{"formula": "tetragonal Zr4AlAs", "sg": "I422, No. 97", "xc": "r²SCAN", "V/N [Å³/atom]": 20}
{"formula": "antiperovskite Mn4N", "sg": "Pm-3m", "xc": "GGA-PBE", "V/N [Å³/atom]": 11, "measured": "volume = 11.57 Å³/atom (diffraction)"}
{"formula": "orthorhombic Np3Rh3Ga8", "sg": "Imm2, No. 44", "xc": "r²SCAN", "V/N [Å³/atom]": 18}
{"formula": "orthorhombic Sr2Ru3RhSi4", "sg": "C222, No. 21", "xc": "r²SCAN", "V/N [Å³/atom]": 18}
{"formula": "orthorhombic Hf12Co2Be4Sn", "sg": "Immm, No. 71", "case": "spin polarisation off", "xc": "r²SCAN", "V/N [Å³/atom]": 18}
{"formula": "orthorhombic SiS2", "xc": "HSE06+D3", "V/N [Å³/atom]": 23, "measured": "volume = 24.65 Å³/atom (diffraction)"}
{"formula": "trigonal K3Nb3O6(BO3)2", "sg": "P31m, No. 157", "xc": "r2SCANh", "V/N [Å³/atom]": 13, "measured": "volume = 13.16 Å³/atom (diffraction)"}
{"formula": "tetragonal Ag2CrF6", "sg": "P42/mnm, No. 136", "xc": "r2SCAN+U", "V/N [Å³/atom]": 14}
{"formula": "N2S3O", "sg": "P1", "xc": "r2SCAN+D4", "V/N [Å³/atom]": 19}
{"formula": "Sr2C3ON4(CO3)", "sg": "P1", "xc": "r2SCAN+rVV10", "V/N [Å³/atom]": 12}
{"formula": "monoclinic CuIn2TiO6", "sg": "P21/c, No. 14", "xc": "r2SCAN+U", "V/N [Å³/atom]": 11}
{"formula": "hexagonal LaAuSb", "sg": "P63/mmc, No. 194", "xc": "r2SCAN+rVV10", "V/N [Å³/atom]": 27, "measured": "volume = 26.13 Å³/atom (295 K, diffraction)"}
{"formula": "hexagonal HfIr3", "sg": "P63/mmc, No. 194", "xc": "GGA-PBE", "V/N [Å³/atom]": 16, "measured": "HfIr3 (Pm-3m): volume = 15.13 Å³/atom (diffraction)"}
{"formula": "orthorhombic CsMn2SnS6", "sg": "Cmcm, No. 63", "xc": "GGA-PBE", "V/N [Å³/atom]": 28}
{"formula": "rhombohedral LiTiP2Se6", "sg": "R3, No. 146", "xc": "r2SCAN+rVV10", "V/N [Å³/atom]": 23}
{"formula": "tetragonal Na2CdGeO4", "sg": "I-42m, No. 121", "xc": "r2SCANh", "V/N [Å³/atom]": 14}
{"formula": "cubic Be2N", "sg": "Fm-3m, No. 225", "xc": "GGA-PBE", "V/N [Å³/atom]": 7}
{"formula": "D03 V3Al", "xc": "GGA-PBE", "V/N [Å³/atom]": 14}
{"formula": "tetragonal Fe2Ga3", "sg": "P4/m, No. 83", "xc": "r²SCAN", "V/N [Å³/atom]": 13}
{"formula": "orthorhombic IrSeI", "sg": "Pmmn, No. 59", "xc": "r2SCAN+rVV10", "V/N [Å³/atom]": 26}
{"formula": "rhombohedral CuSn2As2", "sg": "R-3m, No. 166", "xc": "r²SCAN", "V/N [Å³/atom]": 23}
{"formula": "orthorhombic LiV4O5", "sg": "Immm, No. 71", "xc": "r²SCAN", "V/N [Å³/atom]": 9}
{"formula": "cubic Li2ZnSn", "sg": "F-43m, No. 216", "xc": "GGA-PBE", "V/N [Å³/atom]": 17, "measured": "Li2ZnSn (Fm-3m): volume = 18.38 Å³/atom (diffraction)"}
{"formula": "BiUO4", "sg": "R-3m", "xc": "r²SCAN", "V/N [Å³/atom]": 14}
{"formula": "MnTi3O6", "sg": "P1", "xc": "r2SCAN+U", "V/N [Å³/atom]": 11}
{"formula": "monoclinic La2MgCoO6", "sg": "C2, No. 5", "xc": "r2SCAN+U", "V/N [Å³/atom]": 15}
{"formula": "HfSbNS", "sg": "P-1", "xc": "GGA-PBE", "V/N [Å³/atom]": 24}
{"formula": "orthorhombic CaBiO2Br", "sg": "Cmcm, No. 63", "xc": "r2SCAN+rVV10", "V/N [Å³/atom]": 19}
{"formula": "monoclinic Mg2VO3", "sg": "C2/m, No. 12", "xc": "r2SCAN+U", "V/N [Å³/atom]": 10}
{"formula": "rhombohedral BaMnF6", "sg": "R-3m, No. 166", "xc": "GGA-PBE", "V/N [Å³/atom]": 14}
{"formula": "orthorhombic LiCo3O4", "sg": "Pmn21, No. 31", "xc": "r²SCAN", "V/N [Å³/atom]": 11}
{"formula": "CsBaFe4P4", "sg": "P4/mmm", "xc": "r²SCAN", "V/N [Å³/atom]": 21}